Computed values

Al4SiC4 [P63mc], -2% biaxial strain in the (0001) plane; CAM-B3LYP; computed minimum vertical band gap: 5.933 eV [lab value: unstrained Al4SiC4 (hexagonal wurtzite-type Al4SiC4, P63mc): smallest direct gap = 3.2 eV (phase modulated spectroscopic ellipsometry)]
tetragonal LaNPb [P4/nmm, no. 129]; DFT-LDA; density of states within about 0.2 eV of the Fermi energy: 0.727 states/eV per atom
orthorhombic Li5MnPt6 [Immm, no. 71], ISPIN = 1; GGA-PBEsol; a: 3.882 Å; unit-cell parameter b: 7.139 Å; unit-cell parameter c: 11.40 Å; mass per unit volume: 13.25 g/cm^3; mean NN distance: 2.554 Å
C8H20AsLiO4 [C2/c], at 6 GPa; rVV10; net spin moment: 0.1 μB/atom
orthorhombic CrHf5 [Cmmm, no. 65]; r²SCAN; mass per unit volume: 12.88 g/cm^3; mean NN distance: 2.807 Å; a: 4.890 Å; unit-cell parameter b: 15.11 Å; unit-cell parameter c: 3.296 Å; average Hf-site bond length (first coordination sphere): 3.155 Å
Cd3SeTe2 [C2/c]; GGA-PBEsol; density of states within about 0.4 eV of the Fermi energy: 0.372 states/eV per atom
CH4 [I-43m], at 1.5 GPa; rVV10 (remark: doubtful: two programs disagree under rVV10); hole effective mass (harmonic mean over directions): 1.513 m_e
tetragonal RhRuZr6 [I4/mmm, no. 139]; HSE; density of states within about 0.2 eV of the Fermi energy: 0.638 states/eV per atom
orthorhombic Al4B3P7 [Imm2, no. 44], lattice parameters set to Al4B3As7 values; r²SCAN; hole effective mass (harmonic mean over directions): 0.293 m_e; G_H: 64.98 GPa; Young's modulus E in the Hill approximation: 145.2 GPa; ν (Hill average): 0.118; polycrystalline longitudinal elastic wave velocity v_l: 8.133 km/s
ZrPd3Ge2Si2 [Pm], on the lattice of ZrCo3Ge2Si2; GGA-PBEsol; elastic-constant Debye temperature T_D: 300.1 K
tetragonal In3Rh2Ru [I4/mmm, no. 139]; GGA-PBEsol; density of states within about 0.4 eV of the Fermi energy: 0.334 states/eV per atom
Zr6CrAs2 [P-62m]; MS-PBEl; cell volume per atom: 20 Å³ per atom